## PtGeTe in P2_13, no. 198
r²SCAN results
magnetic moment: 0.00 μB/atom

## BaSiSe3 in Pnma, no. 62
evGW0 results
calculated band gap: 3.43 eV

## CuMg12BS14 in P1, no. 1
r2SCANh results
magnetic moment: 0.00 μB/atom

## Mg2PN3 in P4_2/mnm, no. 136
r²SCAN results
calculated least direct gap: 4.38 eV

## Ba4La8Fe8O29 in P2, no. 3
r2SCAN+U results
density: 6.54 g/cm³

## CuAlTeS in Pmc2_1, no. 26
HSE results
calculated least direct gap: 1.10 eV

## (NH4)6Rb3Mg7Ru2F27 in R-3, no. 148
HSE results
calculated least direct gap: 4.17 eV
calculated band gap with spin-orbit coupling: 4.03 eV
density: 3.34 g/cm³
energy above competing phases: 58 meV/atom

## La2WO6 in I41/acd, (114) surface
r²SCAN results
surface energy: 0.72 J/m2

## (1 0 0)-oriented zinc-blende GeSi surface in F-43m, no. 216
r²SCAN results
remark: may be polar
surface energy: 1.33 J/m2

## lithium metagallate (LiGaO2) in Pnma, no. 62
r2SCAN+rVV10 results
density: 5.33 g/cm³
energy above competing phases: 41 meV/atom
cohesive energy: 4.80 eV/atom
experimental value: LiGaO2 (orthorhombic, class 2mm, Pna21): density 4.19 g/cm³

## Li2FeO4 in Fd-3m, no. 227
r2SCAN+rVV10 results
largest atomic moment: 1.17 μB
magnetisation: 0.00 T
lead of parallel spins over the best other order: -85 meV per magnetic atom

## ScAlO3 perovskite in Pnma, interstitial Cl
r2SCAN, against HSE06's band edges results
defect's donor level, below the conduction-band bottom: 3.63 eV
defect's acceptor level, above the valence-band top: 2.94 eV
defect's deepest level, from the nearer band edge: 2.94 eV

## Li7TaO6 in R3, no. 146
HSE results
calculated band gap: 6.12 eV

## (02-21)-oriented GdRu15RhGe15 surface in R3, no. 146
r²SCAN results
surface energy: 1.57 J/m2

## (0 0 1)-oriented Ta9Nb2Pb surface in P4/nmm, no. 129
r²SCAN results
surface energy: 0.18 J/m2

## Ca2WTeO8 in P2, no. 3, neutral vacant O site
r2SCAN with the RPA's correction results
energy of a vacancy of O with the RPA's correction: 2.32 eV

## Na2NbI6 in R-3, no. 148
r2SCAN+rVV10 results
formation energy: -0.94 eV/atom

## Zr5Al6C9 in R-3m, no. 166, isolated O impurity
r²SCAN results
heat of solution of O on C's site: -4.10 eV
heat of solution of O on C's site at saturation: 1.32 eV
change of volume by one atom of O on C's site: -1.4 Å³

## MnCoNiSi in F-43m
r²SCAN results
magnetic moment: 1.47 μB/atom

## SmAgTe2 in Pnma, no. 62
HSE results
remark: 4f levels left out
calculated least direct gap: 0.89 eV
calculated band gap with spin-orbit coupling: 0.82 eV

## cubic double perovskite barium magnesium tungstate
HSE results
volume: 13.3 Å³/atom
experimental value: volume 13.35 Å³/atom (diffraction)

## Zr4Ge4Si in Pmmn, no. 59, element: Si
r²SCAN results
surface energy of the lowest termination of the easiest face: 1.20 J/m²
work function of the lowest termination of the easiest face: 4.38 eV
share of Si in the easiest face as seen from above: 0.00 %

## Ba2CaSeO6 in Fm-3m, no. 225
HSE results
volume: 13.7 Å³/atom

## NaMn3Ti2Ta2O12 in P-1, no. 2
r²SCAN results
density: 6.33 g/cm³
energy above competing phases: 51 meV/atom
cohesive energy: 6.25 eV/atom
states at Fermi level: 0.15 per eV per atom